formula  symmetry  case  method  remark  result  measured
dihafnium silicide  I4/mcm  -  HSE06  -  mean atomic volume 18.7 Å³ per atom  -
MgZnSeTe  Cc  -  PBEsol  -  S-wave velocity of the polycrystalline material 1.999 km s⁻¹; θD from elastic constants 222.0 K  -
VMoGe4  C2/m  -  HISS  -  mean atomic volume 14.3 Å³ per atom  -
Mg2Cd2Hg2Te3S3  C2  -  r2SCAN  -  bulk modulus K 47 GPa  -
AgIn2  Fm-3m  -  PBEsol  -  bulk modulus K 57 GPa  -
hexagonal zinc telluride  P63mc  strained +3.38% in shear between [0001] and [1-100]  DD-RSH-CAM  -  calculated band gap 2.43 eV  ZnTe (P63mc): band gap = 2.3 eV (nanostructure, micro-photoluminescence of single nanowires at room temperature)
Ba2CuAu  P63/mmc  uniaxial strain ε = +0.75% along [1-100]  CHGNet 0.3.0 (machine-learned potential)  -  strain energy 0.137 meV/atom; tension-positive uniaxial stress 0.149 GPa  -
KAg3ZrSe4  P-43m  uniaxial strain ε = -0.8% along [110]  LDA  -  strain energy -0.020 meV/atom; tension-positive uniaxial stress 0.025 GPa  -
Cu2Ni2AgAuIn4  Cm  -  PET-OMat-S (machine-learned potential)  -  mean atomic volume 18.0 Å³ per atom  -
GaAl2N3  I-4m2  -  r2SCAN  -  mean atomic volume 10.7 Å³ per atom  -
MgHfN2  R-3m  uniaxial strain ε = -0.5% along [0001]  OFR2  -  mean atomic volume 11.0 Å³ per atom  -
Ba3P2O2S6  P-3m1  -  PBEsol  doubtful  hole effective mass (harmonic mean over directions) 0.701 m₀  -
BaGaTaO5  C2/c  -  LDA  doubtful: it includes the strain energy of another functional's geometry  E_f -3.03 eV/atom  -
YMoN3  Ama2  -1.5% biaxial strain in the (010) plane  PBEsol  without LO-TO splitting  highest-frequency Γ mode without LO–TO splitting 922 1/cm  -
HfZrBi  I4/mmm  -  HSE06  -  lowest optical-branch frequency at the BZ center (negative for an imaginary mode) 49.79 1/cm  -
CaAg3Ga  I4mm  -  PET-OMat-S (machine-learned potential)  without LO-TO splitting  highest-frequency Γ mode without LO–TO splitting 199 1/cm  -